{"formula": "Y2Ir2Cu", "sg": "Immm", "case": "on the lattice of Y2Ir2Ag", "xc": "LDA", "theoretical bandgap [eV]": 0.0}
{"formula": "ordered Y2Se0.5S1.5Te", "sg": "C2, monoclinic", "xc": "SevenNet-l3i5 (machine-learned potential)", "enthalpy of formation [eV per atom]": -1.8}
{"formula": "ordered AlGe0.5Si0.5", "sg": "Cm, monoclinic", "xc": "HSE06", "mean density of states in a window of roughly ±0.2 eV centred on EF [states/eV per atom]": 0.366}
{"formula": "GeSbSe3", "sg": "R-3, rhombohedral", "xc": "rVV10", "c44 [GPa]": 12.44, "Γ-point frequency of the computational cell's topmost phonon branch [1/cm]": 294.0, "Poisson's ratio (Voigt–Reuss–Hill average)": 0.287}
{"formula": "Zr2ScAl9", "sg": "P-3m1, trigonal", "xc": "MS-B86bl", "V/N [A^3/atom]": 17}
{"formula": "AsSO3F", "sg": "P21/m", "xc": "GW (G0W0 from HSE06)", "theoretical bandgap [eV]": 6.8}
{"formula": "ordered Hf0.75Zr0.25O2", "sg": "P-4m2, tetragonal", "case": "-2.25% biaxial strain parallel to (100)", "xc": "HSE06", "theoretical Eg^dir [eV]": 5.956}
{"formula": "AgGa3As2Se2", "sg": "P-4m2, tetragonal", "case": "-1.2% biaxial strain parallel to (110)", "xc": "HSE06", "V/N [A^3/atom]": 24}
{"formula": "MgPb2SnSeS3", "sg": "Pm, monoclinic", "xc": "SCAN", "V/N [A^3/atom]": 25}
{"formula": "TaNbCSe2", "sg": "P3m1, trigonal", "xc": "rev-vdW-DF2", "remark": "without LO-TO splitting", "highest-frequency Γ mode without LO–TO splitting [1/cm]": 578}
{"formula": "V2Sn3S7Se3", "sg": "P3m1, trigonal", "xc": "rVV10", "mean density of states in a window of roughly ±0.4 eV centred on EF [states/eV per atom]": 0.399, "spin polarization near the Fermi level [%]": 75.00, "maximum spin magnetic moment on a single atom [μ_B]": 1.208}
{"formula": "CuAu-ordered In0.5Ga0.5P", "case": "superlattice period 1 + 1", "xc": "r²SCAN", "κL perpendicular to c at room temperature [W m-1 K-1]": 63.26, "c-axis κ_lat at room temperature [W m-1 K-1]": 54.91}
{"formula": "Rb4SeTe", "sg": "R-3m", "case": "-1.2% biaxial strain in the (11-20) plane", "xc": "r²SCAN", "remark": "without LO-TO splitting", "highest-frequency Γ mode without LO–TO splitting [1/cm]": 108}
{"formula": "ZnIn2Se4", "sg": "P-42m", "xc": "GW (G0W0 from r2SCAN)", "theoretical bandgap [eV]": 2.0, "observed": "ZnIn2Se4 (defect chalcopyrite, I-4): band gap = 1.82 eV (photoelectric)"}
{"formula": "ordered Ag2In0.5Ga0.5O4", "sg": "I-4, tetragonal", "xc": "HSE06", "V/N [A^3/atom]": 12}
{"formula": "LiO", "sg": "C2/m, monoclinic", "case": "-1.2% [010] uniaxial strain", "xc": "GGA-PBEsol", "V/N [A^3/atom]": 9, "observed": "unstrained LiO (P63/mmc): volume = 8.47 Å³/atom (diffraction)"}